Within PBE+D3(BJ), a sheet of In2STe2 (remark: without LO-TO splitting) is found to have a highest phonon wavenumber at q = 0 (without LO–TO splitting) of 248 cm-1. tantalum pentoxide (Ta2O5) in #65 (ε_[100] = +3%, uniaxial) was studied in DFT-PBE (remark: without LO-TO splitting), where its highest phonon wavenumber at q = 0 (without LO–TO splitting) equals 825 cm-1. half-Heusler CoTiAs was studied in r2SCAN+rVV10 (remark: without LO-TO splitting), where its highest phonon wavenumber at q = 0 (without LO–TO splitting) equals 296 cm-1. Within MACE-MPA-0 (machine-learned potential), TaCrN2 in P-6 (remark: without LO-TO splitting) is found to have a highest phonon wavenumber at q = 0 (without LO–TO splitting) of 569 cm-1. Pt2ThSi2 in #129 (ε_biax = -3% in the (001) plane, all other strains zero) was studied in DFT-r2SCAN (remark: without LO-TO splitting), where its highest phonon wavenumber at q = 0 (without LO–TO splitting) equals 416 cm-1. Within PET-OMat-S (machine-learned potential), In2PCl in #166 (remark: without LO-TO splitting) is found to have a highest phonon wavenumber at q = 0 (without LO–TO splitting) of 214 cm-1. LaTaO4 in I-4m2 was studied in DFT-PBE (remark: without LO-TO splitting), where its highest phonon wavenumber at q = 0 (without LO–TO splitting) equals 692 cm-1. Experiment gives LaTaO4 (P21/c) a highest zone-centre phonon of 832 cm⁻¹ (polycrystal, 97.5% dense, infrared reflectivity fit). HfPI in #156 was studied in DFT (LDA) (remark: without LO-TO splitting), where its highest phonon wavenumber at q = 0 (without LO–TO splitting) equals 311 cm-1. chalcopyrite silver indium telluride was studied in DFT-PBE (remark: without LO-TO splitting), where its highest phonon wavenumber at q = 0 (without LO–TO splitting) equals 154 cm-1. In the lab, it shows a highest zone-centre phonon of 168 cm⁻¹ (far-infrared reflectivity). Within DFT (LDA), a sheet of ZnCdCl4 (remark: without LO-TO splitting) is found to have a highest phonon wavenumber at q = 0 (without LO–TO splitting) of 266 cm-1. Within PBE+D3, monoclinic InSe in C2/m (+2.25% biaxial strain in the (010) plane, other dimensions held) (remark: doubtful: it relaxed to a cell whose proportions differ from the given one's by over 8%; without LO-TO splitting) is found to have a highest phonon wavenumber at q = 0 (without LO–TO splitting) of 205 cm-1. In the lab, unstrained InSe (γ (3R), R3m) shows a highest zone-centre phonon of 225 cm⁻¹ (single crystal, A1 nonpolar mode, Raman scattering). Within PBE+D3(BJ), tungsten diarsenide (WAs2) in #139 (remark: without LO-TO splitting) is found to have a highest phonon wavenumber at q = 0 (without LO–TO splitting) of 211 cm-1. Within MACE-MPA-0 (machine-learned potential), Zn3Cd2S3Se2 in #160 (remark: without LO-TO splitting) is found to have a highest phonon wavenumber at q = 0 (without LO–TO splitting) of 305 cm-1. SiGe in #156 (ε_biax = +2% in the (10-10) plane, all other strains zero) was studied in GFN1-xTB (tight binding) (remark: without LO-TO splitting), where its highest phonon wavenumber at q = 0 (without LO–TO splitting) equals 403 cm-1. As measured, Si0.5Ge0.5 (diamond-type random alloy, Fd-3m) has a highest zone-centre phonon of 490 cm⁻¹ (film, 300 K, Raman scattering). Within DFT-PBE, Mg2GeSiO6 in R3 (remark: without LO-TO splitting) is found to have a highest phonon wavenumber at q = 0 (without LO–TO splitting) of 712 cm-1. ZnCdSSe in #160 was studied in PET-OMat-S (machine-learned potential) (remark: without LO-TO splitting), where its highest phonon wavenumber at q = 0 (without LO–TO splitting) equals 260 cm-1. Si8C3Ge5 in #8 was studied in PET-OMat-S (machine-learned potential) (remark: without LO-TO splitting), where its highest phonon wavenumber at q = 0 (without LO–TO splitting) equals 734 cm-1. Within MACE-MPA-0 (machine-learned potential), GePdO2 in #123 (remark: without LO-TO splitting) is found to have a highest phonon wavenumber at q = 0 (without LO–TO splitting) of 550 cm-1. HfSi7C8 in #156 was studied in DFT-PBE (remark: without LO-TO splitting), where its highest phonon wavenumber at q = 0 (without LO–TO splitting) equals 917 cm-1. CrW2Ta2Mn in #12 was studied in PET-OMat-S (machine-learned potential) (remark: without LO-TO splitting), where its highest phonon wavenumber at q = 0 (without LO–TO splitting) equals 344 cm-1. ZnCdS2 in #160 was studied in PET-MAD-S 1.6 (machine-learned potential) (remark: without LO-TO splitting), where its highest phonon wavenumber at q = 0 (without LO–TO splitting) equals 329 cm-1. Within DFT-PBE, CsInMoWO8 in P3m1 (remark: without LO-TO splitting) is found to have a highest phonon wavenumber at q = 0 (without LO–TO splitting) of 975 cm-1. Al4C2Sn in R3m was studied in PET-MAD-S 1.6 (machine-learned potential) (remark: without LO-TO splitting), where its highest phonon wavenumber at q = 0 (without LO–TO splitting) equals 820 cm-1. zinc-blende gallium phosphide (biaxial ε∥ = +1%, (110) plane) was studied in DFT (LDA) (remark: without LO-TO splitting), where its highest phonon wavenumber at q = 0 (without LO–TO splitting) equals 364 cm-1. Measurements on unstrained GaP (zincblende, F-43m) find a highest zone-centre phonon of 365 cm⁻¹ (quoted experimental phonon frequency). AlGa2NAs2 in #156 was studied in MACE-MPA-0 (machine-learned potential) (remark: without LO-TO splitting), where its highest phonon wavenumber at q = 0 (without LO–TO splitting) equals 552 cm-1. CuAu-ordered InGaSb2 in P-4m2 was studied in PBE+D3(BJ) (remark: without LO-TO splitting), where its highest phonon wavenumber at q = 0 (without LO–TO splitting) equals 201 cm-1. zirconium nitride (ZrN) in #194 (under uniaxial strain of -3% in the [1-100] direction, other dimensions fixed) was studied in DFT-PBE (remark: without LO-TO splitting), where its highest phonon wavenumber at q = 0 (without LO–TO splitting) equals 635 cm-1. Ti2CoCu in P4mm was studied in DFT-PBEsol (remark: without LO-TO splitting), where its highest phonon wavenumber at q = 0 (without LO–TO splitting) equals 287 cm-1. Within DFT (LDA), Ti2CS2 in #139 (remark: doubtful: it relaxed to a cell whose proportions differ from the given one's by over 8%; without LO-TO splitting) is found to have a highest phonon wavenumber at q = 0 (without LO–TO splitting) of 612 cm-1. Within EAM (force field), Ni2Fe5 in #12 (remark: without LO-TO splitting) is found to have a highest phonon wavenumber at q = 0 (without LO–TO splitting) of 379 cm-1. PtNiSi in P3m1 was studied in MACE-MPA-0 (machine-learned potential) (remark: without LO-TO splitting), where its highest phonon wavenumber at q = 0 (without LO–TO splitting) equals 350 cm-1. Within SevenNet-l3i5 (machine-learned potential), CrK3F7 in #127 (remark: without LO-TO splitting) is found to have a highest phonon wavenumber at q = 0 (without LO–TO splitting) of 562 cm-1.